In experiments on OsS2 (Pa-3), a = 5.62 Å (pyrite type). When erlichmanite (osmium disulfide) is calculated with LAK, the length of lattice vector a is 5.696 Å.

As measured, Ni3Sn4 (C2/m) has a = 12.214, b = 4.06, c = 5.219 Å (diffraction, on the paper's own axes). We ran HSEsol on monoclinic Ni3Sn4 [C2/m] and found that its length of lattice vector a is 12.105 Å, its length of lattice vector b is 3.932 Å, its unit cell dimension c is 5.183 Å and its beta is 104.84 degrees.